Simulation summary

* Sr₁₃La₂Cu₂Pd₂Ti₆O₃₅ (No. 8): DFT (r2SCAN) bulk modulus 149 GPa
* ordered Sc₁.₅Al₀.₅N (No. 194): r2SCAN+rVV10 bulk modulus 136 GPa
* NaCuZnSiS4 (I-4): DFT (r2SCAN) bulk modulus 63 GPa
* Fe₁₅Al₃₂ (No. 123): DFT (r2SCAN) bulk modulus 110 GPa
* InAl₂SbAs₂ (No. 36): r2SCAN+rVV10 bulk modulus 65 GPa
* LiGdMg₂Mo₆O₁₆ (No. 156): r2SCAN+U bulk modulus 125 GPa
* KSr2Nb3Ru8Sn5 (P4/mmm): DFT (r2SCAN) bulk modulus 47 GPa
* La4N2S3 (Pnnm): DFT (r2SCAN) bulk modulus 58 GPa
* GGG (Gd₃Ga₅O₁₂): DFT (r2SCAN) bulk modulus 173 GPa; vs experiment: bulk modulus = 173.02 GPa (garnet, single crystal, 293 K, Hill average of single-crystal constants, adiabatic, ultrasonic pulse)
* PbAl₂Si₂O₈ (No. 147): DFT (r2SCAN) bulk modulus 102 GPa; vs experiment: PbAl2Si2O8 (monoclinic feldspar, C2/c): bulk modulus = 76.4 GPa (single crystal, 300 K, single-crystal XRD in diamond-anvil cell)
* Ti₁₂GeW₂O₃₂ (No. 5): r2SCAN+rVV10 bulk modulus 139 GPa
* Li2SnGeS4 (Cm): DFT (r2SCAN) bulk modulus 31 GPa
* Sc₂Ge (No. 62): DFT (r2SCAN) bulk modulus 73 GPa
* NiGaSi (No. 62): DFT (r2SCAN) bulk modulus 143 GPa
* K₈Zn₄Ge₄O₁₅(O₂) (No. 4): DFT (r2SCAN) bulk modulus 59 GPa
* LuBiS₃ (No. 12): r2SCAN+rVV10 bulk modulus 37 GPa